{"compound": "LuS2", "space_group": "C2/m, no. 12", "method": "DFT (r2SCAN)", "ΔE_f [eV atom⁻¹]": -1.94}
{"compound": "Ga5Au2SnSb", "space_group": "Imm2, no. 44", "method": "DFT (LDA)", "near-Fermi-level density of states (DOS, window half-width ≈ 0.2 eV) [states/eV per atom]": 0.436}
{"compound": "Rb2InBiCl6", "space_group": "R3, no. 146", "system": "in the unit cell of K2InBiCl6", "method": "mBJ", "electron effective mass m* [mₑ]": 0.61}
{"compound": "Ru2CoAl3", "space_group": "P4/mmm, no. 123", "method": "r2SCAN-L", "near-Fermi-level density of states (DOS, window half-width ≈ 0.2 eV) [states/eV per atom]": 0.665}
{"compound": "Ba3Cu", "space_group": "Cmmm", "method": "r2SCAN+rVV10", "ΔE_f [eV atom⁻¹]": 0.12}
{"compound": "ScMn2In4", "space_group": "I4/mmm", "method": "DFT-PBEsol", "total magnetic moment per atom [μ_B/atom]": 0.80}
{"compound": "Ba2Au6SiGe", "space_group": "P4mm, no. 99", "system": "at 2 GPa", "method": "DFT (r2SCAN)", "calculated bandgap [eV]": 0.00}
{"compound": "CaScSb2", "space_group": "I4/mmm, no. 139", "system": "(001) plane strained biaxially by +1.2%", "method": "hybrid DFT (HSE06)", "volume per atom [Å^3/atom]": 29.0}
{"compound": "Pt2AuCu2Pd3", "space_group": "C2/m, no. 12", "system": "+1.2% [010] uniaxial strain", "method": "SevenNet-l3i5 (machine-learned potential)", "E_strained − E_unstrained [meV atom⁻¹]": 0.453, "uniaxial stress (tension positive) [GPa]": 0.821}
{"compound": "NbMoAl6", "space_group": "Cmmm", "method": "DFT (r2SCAN)", "calculated bandgap [eV]": 0.00}
{"compound": "Fe5MnPt6", "space_group": "Immm, no. 71", "method": "SevenNet-l3i5 (machine-learned potential)", "remark": "not the ground state", "volume per atom [Å^3/atom]": 13.9}
{"compound": "BN", "space_group": "Fmm2", "system": "+3% shear strain between [100] and [010]", "method": "HSE06+BSE", "remark": "doubtful: the k-points may have missed a band edge, or a crossing of bands", "exciton binding energy (lowest direct state) [eV]": 0.730, "measured": "unstrained BN (hexagonal, P63/mmc): exciton binding energy 150 meV (approximate)"}
{"compound": "CoNiCu3Al5", "space_group": "P4mm, no. 99", "method": "MS-B86bl", "near-Fermi-level density of states (DOS, window half-width ≈ 0.2 eV) [states/eV per atom]": 0.197, "spin polarisation of the electronic states near the Fermi level [%]": 12.61, "largest local spin magnetic moment μ_spin [μB]": 0.761}
{"compound": "ZrPdAuTl", "space_group": "F-43m", "method": "DFT-PBEsol", "volume per atom [Å^3/atom]": 18.6}
{"compound": "Sr2RuZnO6", "space_group": "I4/m, no. 87", "method": "SevenNet-0 (machine-learned potential)", "volume per atom [Å^3/atom]": 12.7}
{"compound": "KHg4Bi3", "space_group": "P4/mmm, no. 123", "method": "hybrid DFT (HSE06)", "near-Fermi-level density of states (DOS, window half-width ≈ 0.2 eV) [states/eV per atom]": 0.296}
{"compound": "BaHfP2", "space_group": "R-3m, no. 166", "method": "DFT-PBEsol", "near-Fermi-level density of states (DOS, window half-width ≈ 0.2 eV) [states/eV per atom]": 0.190, "average band velocity magnitude at E_F [10⁵ m/s]": 5.631, "shear modulus (VRH average) [GPa]": 45.73, "aggregate Young's modulus Y (VRH) [GPa]": 114.7, "elastic stiffness constant C11 [GPa]": 126.6, "elastic stiffness constant C12 [GPa]": 36.89}
{"compound": "V3B2", "space_group": "P4/mbm, no. 127", "system": "(001) plane strained biaxially by +1.6%", "method": "DFT (r2SCAN)", "out-of-plane strain ε_⊥ for the (001) orientation [%]": -1.002}
{"compound": "MgCr5Se8", "space_group": "F-43m", "method": "DFT-PBEsol", "near-Fermi-level density of states (DOS, window half-width ≈ 0.4 eV) [states/eV per atom]": 0.304, "spin polarisation of the electronic states near the Fermi level [%]": 97.84, "largest local spin magnetic moment μ_spin [μB]": 3.478}
{"compound": "Y6ScBN8", "space_group": "P2/m, no. 10", "method": "optB88-vdW", "calculated smallest valence-to-conduction band gap at the same k-point [eV]": 0.347}
{"compound": "LiVPO5", "space_group": "Aem2, no. 39", "method": "DFT-PBEsol", "ΔE_f [eV atom⁻¹]": -2.39}
{"compound": "Sc3InO6", "space_group": "R3", "system": "on the lattice of Sc3VO6", "method": "DFT-PBEsol", "median optical transition energy E_med [eV]": 8.178}
{"compound": "MnNi2As", "space_group": "P4/mmm, no. 123", "method": "MS-B86bl", "near-Fermi-level density of states (DOS, window half-width ≈ 0.4 eV) [states/eV per atom]": 0.536, "spin polarisation of the electronic states near the Fermi level [%]": -11.25, "largest local spin magnetic moment μ_spin [μB]": 3.333}
{"compound": "TiRu2Al5", "space_group": "Pmmm, no. 47", "method": "MACE-MPA-0 (machine-learned potential)", "remark": "without LO-TO splitting", "highest-frequency Γ mode without LO–TO splitting [cm⁻¹]": 348}
{"compound": "Nb2Cu3Ti", "space_group": "P63/mmc", "method": "DFT-PBEsol", "volume per atom [Å^3/atom]": 14.1}
{"compound": "C16H28N2O2Hg", "space_group": "C2, no. 5", "method": "rVV10", "ΔE_f [eV atom⁻¹]": -0.21}
{"compound": "Ca3In2As4", "space_group": "C2/m, no. 12", "method": "DFT (LDA)", "ΔE_f [eV atom⁻¹]": -0.83}
{"compound": "AlN", "space_group": "Fm-3m", "method": "hybrid DFT (HSE06)", "volume per atom [Å^3/atom]": 8.2, "measured": "AlN (P63mc): volume 10.43 Å³/atom (diffraction)"}
{"compound": "AuP3O8", "space_group": "C2/m, no. 12", "method": "DFT-PBEsol", "ΔE_f [eV atom⁻¹]": -1.78}
{"compound": "Y3TaO7", "space_group": "Cmcm", "system": "+4.5% shear strain between [001] and [100]", "method": "evGW0@r2SCAN", "calculated smallest valence-to-conduction band gap at the same k-point [eV]": 5.881}
{"compound": "CsTlRuF6", "space_group": "F-43m", "method": "SevenNet-l3i5 (machine-learned potential)", "ΔE_f [eV atom⁻¹]": -2.12}
{"compound": "Mo2NiCuAl6", "space_group": "Amm2, no. 38", "method": "hybrid DFT (HSE06)", "near-Fermi-level density of states (DOS, window half-width ≈ 0.2 eV) [states/eV per atom]": 0.299}